Calculated properties

We ran PBEsol on SiO2 (I41/amd, No. 141) and found that its calculated lowest direct bandgap is 6.743 eV. Experiment gives SiO2 (P42/mnm) an optical gap of 8.75 eV (single crystal, 290 K, optical absorption threshold).